Computed values

r2SCAN predicts that mercury replacing zinc (Hg_Zn) in AuCu₄Zn₄ (I4/mmm) (1/12 substitution) has an a-axis length of 7.931 angstrom, a length of lattice vector c of 3.840 angstrom, an average nearest-neighbor distance at the 12-coordinate dopant site of 2.735 angstrom and a relative change in volume per atom of 2.275 %.
SevenNet-0 (machine-learned potential) predicts that MnAl₆Si₂ (P6̄2m) (remark: without LO-TO splitting) has an ω_max(Γ) of 315 cm⁻¹.
r2SCAN predicts that Ta substituting for Pt in L12 Pt3Ag (Pm-3m) (1 in 24) has an a-axis length of 3.974 angstrom, an average nearest-neighbor distance at the 12-coordinate dopant site of 2.778 angstrom and a relative change in volume per atom of 0.480 %.
PBEsol gives RbFeSe2 (C2/c) a highest spin magnetic moment among all atomic sites of 2.743 Bohr magnetons. In experiments on it, the ordered moment is 2.66 μB (powder, for Fe, neutron diffraction).
PBEsol gives BeCdHgS₃ (P3m1) a K_0 of 66 GPa.
r2SCAN+rVV10 gives IrPdNi₂Si₂ (P4mm) a density of states N(E) averaged over approximately E_F ± 0.4 eV of 0.357 states/eV per atom.
PBEsol predicts that a (010)-oriented film of Ag₂AlF₅ (about 14 Å thick, orientation given in the ordered crystal's axes, with chlorine in place of the outermost fluorine) has an ionization energy of 7.3 eV.
PBEsol predicts that a neutral platinum vacancy defect (Vac_Pt) (site 4 of 4) in Ca₂MgPt₇P₃ (I4̄m2) (simulation box of 26 atoms) has a density of states N(E) averaged over approximately E_F ± 0.4 eV of 0.387 states/eV per atom.
WC predicts that nickel replacing zinc (Ni_Zn) in Nb₂ZnAl₃ (P6₃/mmc) (1/6 substitution) has a density of states N(E) averaged over approximately E_F ± 0.4 eV of 0.357 states/eV per atom.
r2SCAN gives a (110)-oriented surface of cubic Cs₂NaAlF₆ (Fm3̄m) (12.1 Å thin film) a γ_surf of 0.4 J/m^2.
HSE06 gives HfZr₃Sb₂P₂ (Cm) a density of states N(E) averaged over approximately E_F ± 0.4 eV of 0.240 states/eV per atom.
r2SCAN+SOC predicts that a (110)-oriented surface of LiZrRhPb (F4̄3m) (9.2 Å thin film) has an E_vac − E_CBM of 3.0 eV.
HISS predicts that LiIrBi₂O₆ (R3) has a density of states N(E) averaged over approximately E_F ± 0.4 eV of 0.268 states/eV per atom.
PET-OMat-S+D3(BJ) (machine-learned potential) predicts that Pt4I3Br9 (P1) has a polycrystalline transverse sound velocity of 1.422 km/s and a Debye temperature Θ_D from the average sound velocity of 154.5 K.
SCAN+rVV10 gives a two-dimensional (2D) nanosheet of HfSn₃S₅Se₃ (Pm) (2-layer stack) (remark: doubtful) an ionization energy of 6.3 eV.
HSE06 gives a (100)-oriented surface of LaRhGa₃ (I4mm) (8.6 Å thin film) (remark: doubtful: it includes the strain energy of another functional's geometry) a γ_surf of 1.2 J/m^2.
r2SCAN predicts that Te₆Se₁₇IO₆ (P1) has a highest spin magnetic moment among all atomic sites of 0.269 Bohr magnetons.
r2SCAN gives a neutral silver vacancy defect (Vac_Ag) (site 7 of 7) in Ag₁₄GaSn (Amm2) (simulation box of 32 atoms) a mean outward displacement of first-shell atoms from the defect site of -0.034 angstrom and a maximum host-atom displacement of 0.161 angstrom.
r2SCAN gives a neutral ruthenium vacancy defect (Vac_Ru) (14-fold site) in Ta₄WRu₃ (I4/mmm) (simulation box of 32 atoms) a mean outward displacement of first-shell atoms from the defect site of -0.036 angstrom and a maximum host-atom displacement of 0.066 angstrom.
HSE06 predicts that zinc replacing tin (Zn_Sn) in AuIn₃SnSb (Pmm2) (1/4 substitution) has an energy of substitution of -0.3 eV.
MACE-MPA-0 (machine-learned potential) gives Y₄Zr₂As₅P (Cm) a ΔH_f of -1.4 eV atom⁻¹.
PBEsol+D3 gives a neutral lithium interstitial (Liᵢ) in Li₄Sr₃Si₂N₆ (C2/m) (relative to the pure elements, supercell of 45 atoms) (remark: doubtful: it includes the strain energy of another functional's geometry) a formation energy of 1.7 eV.
r2SCAN+rVV10 gives Mn substituting for Nb in A15 Nb3Ge (Pm-3n) (1 in 24) an energy of substitution of 0.2 eV.
PBEsol predicts that a neutral aluminum vacancy defect (Vac_Al) (site 2 of 2) in Sc₂GaAl₂N₅ (Imm2) (relative to the pure elements, supercell of 50 atoms) has a formation energy of 9.1 eV.
WC predicts that body-centered cubic silver has an average volume per atom of 17 Å^3/atom. Experimentally, Ag (Fm-3m) has a volume of 17.06 Å³/atom (diffraction).
rev-vdW-DF2 predicts that CoNiAs (F4̄3m) has a density of states N(E) averaged over approximately E_F ± 0.4 eV of 0.724 states/eV per atom.
HISS predicts that a (001)-oriented surface of BaCu₂HfSe₄ (I222) (8.5 Å thin film) has a computed band gap of 3.4 eV.
PBEsol predicts that the (110) surface of Ca3Mg4La (P4/mmm) (8.3 Å film) has a computed band gap of 0.0 eV.
r2SCAN gives Ta₅W₆Mo (Immm) a density of states N(E) averaged over approximately E_F ± 0.4 eV of 0.617 states/eV per atom.
r2SCAN predicts that a neutral oxygen vacancy defect (Vac_O) (site 4 of 4) in gadolinium pyrosilicate (P2₁/c) (relative to the pure elements, supercell of 44 atoms) has a formation energy of 6.3 eV.
r2SCAN predicts that NbVW₂Ti₄C₈ (C2/m) has a mean nearest-neighbour (NN) distance of niobium for a coordination number of 6 of 2.190 angstrom and a mean nearest-neighbour (NN) distance of vanadium for a coordination number of 6 of 2.142 angstrom.
LDA gives the (001) surface of RuBiO4 (P21/c) (11.0 Å film) a work function φ of 5.2 eV.